Ca2Sc2Sn2O in I4/mmm / r2SCAN+rVV10 / density 4.40 g/cm³ / energy above competing phases -46 meV/atom / cohesive energy 4.82 eV/atom / states at Fermi level 0.10 per eV per atom
AlInCu2SeS3 in P1 / r2SCAN / volume 20.5 Å³/atom
Bi2Sn2Cs in I4/mmm / r2SCAN+rVV10 / spin polarisation of the current, negative for the minority spin 0.00 % / root-mean-square Fermi velocity 9.02 10⁵ m/s / lowest plasma frequency of any direction 1.49 eV / resistivity times mean free path 22.6 10⁻¹⁶ Ω m² / resistivity times mean free path, along the best axis 15.9 10⁻¹⁶ Ω m² / resistivity times mean free path, along the worst axis 144.3 10⁻¹⁶ Ω m²
B2 PtSc in Pm-3m, (1 1 0)-oriented surface / r2SCAN / surface energy 1.27 J/m2
Nb2Mg3O8 in C2/m / r2SCAN+rVV10 / volume 12.2 Å³/atom
Ca2Al2O5 in Ima2 / r2SCAN / volume 11.3 Å³/atom
MoTiAs2 in P21/m / r2SCAN / volume 16.8 Å³/atom
perovskite ScHoO3 / HSE06 (remark: 4f levels left out) / calculated band gap 6.43 eV; vs measured: ScHoO3 (Pnma): optical gap 5.95 eV (extrapolated as a direct gap, at an unstated temperature, by spectroscopic ellipsometry, on a film)
CuNaRb2F6 in Fm-3m, temperature: 300 / HSE06 (remark: without scattering by spins) / lattice thermal conductivity in its best direction at 300 K by the Boltzmann equation in HSE06 2.00 W/(m K) / mean lattice thermal conductivity with one isotope of each element at 300 K by the Boltzmann equation in HSE06 2.01 W/(m K) / lattice thermal conductivity along a at 300 K by the Boltzmann equation in HSE06 2.00 W/(m K) / lattice thermal conductivity along b at 300 K by the Boltzmann equation in HSE06 2.00 W/(m K) / lattice thermal conductivity along c at 300 K by the Boltzmann equation in HSE06 2.00 W/(m K)
Al2Zn3Ba in P6/mmm, (11-21)-oriented surface / r2SCAN+rVV10 / surface energy 0.85 J/m2
CdAg2SiTeSe3 in Cm, (0 1 0)-oriented surface / r2SCAN / surface energy 0.38 J/m2
LaGeSbO6 in P312, temperature: 300 / HSE06 / lattice thermal conductivity in its best direction at 300 K by the Boltzmann equation in HSE06 10.24 W/(m K) / mean lattice thermal conductivity with one isotope of each element at 300 K by the Boltzmann equation in HSE06 9.43 W/(m K) / share of the heat-carrying phonons' scattering that is by four-phonon collisions at 300 K by the Boltzmann equation in HSE06 4.7 % / free path beyond which half of the heat is carried at 300 K by the Boltzmann equation in HSE06 32.9 nm / lattice thermal conductivity along a at 300 K by the Boltzmann equation in HSE06 10.24 W/(m K) / lattice thermal conductivity along b at 300 K by the Boltzmann equation in HSE06 10.24 W/(m K)
ordered Ga0.25Al0.75N in Pm / Meep, on r2SCAN with the gap of HSE06 / efficiency of a flat lens's zone at 532 nm 30.7 %
AlSe in P63/mmc / HSE06+D3 / net moment 0.00 μB/atom
PbSr2O4 in Cmce, gap: HSE06, wavelength: 589, thickness: 500 / r2SCAN with independent particles and HSE06's gap, at 589 nm / refractive index at 589 nm, if that lies below the direct gap 2.093 / birefringence at 589 nm, if that lies below the direct gap 0.048
Cd4TeSeS2 in I-4 / r2SCAN+rVV10 / volume 28.0 Å³/atom